{"formula": "orthorhombic Ce₆Fe₂Ga", "sg": "Immm", "xc": "r²SCAN", "maximum on-site magnetic moment [μ_B]": 2.46, "μ_0M [T]": 0.00, "unsigned degree of spin polarisation at E_F [%]": 0.00}
{"formula": "GeV2S4", "sg": "Pm", "xc": "r²SCAN+rVV10", "maximum on-site magnetic moment [μ_B]": 1.77, "μ_0M [T]": 0.36, "unsigned degree of spin polarisation at E_F [%]": 79}
{"formula": "tetragonal BaHf₅Sn₃", "sg": "P4/mmm", "xc": "r²SCAN", "remark": "the magnetic order is undecided", "maximum on-site magnetic moment [μ_B]": 0.11, "μ_0M [T]": 0.05, "unsigned degree of spin polarisation at E_F [%]": 12, "energy gain of the FM state over the most stable alternative spin configuration [meV per magnetic atom]": 1}
{"formula": "tetragonal FeGe₂", "sg": "I4/mcm", "expt.": "ordered moment = 1.2 μB (tetragonal Al2Cu type, for Fe)", "xc": "GGA-PBEsol", "maximum on-site magnetic moment [μ_B]": 1.28, "μ_0M [T]": 0.00, "unsigned degree of spin polarisation at E_F [%]": 0.00, "energy gain of the FM state over the most stable alternative spin configuration [meV per magnetic atom]": -23}